First-principles data

Q: What does DFT-PBE give for galena (lead(II) sulfide) (No. 225)?
A: The Poisson's ratio (Hill average) is 0.260, the longitudinal speed of sound in a polycrystal is 3.573 km/s, the transverse speed of sound in a polycrystal is 2.034 km/s and the elastic Debye temperature is 224.2 K.
In the lab, it shows a Poisson's ratio of 0.27 (295 K, Voigt-Reuss-Hill average of measured elastic constants), a longitudinal speed of sound of 3.77 km/s (galena, mean value for mineral), a transverse speed of sound of 1910 m/s (NaCl type) and a Debye temperature of 227 K (cubic, single crystal).

Task: estimate the GW (G₀W₀@PBE) result for SnSi2O6 (No. 5).
Answer: calculated band gap 6.1 eV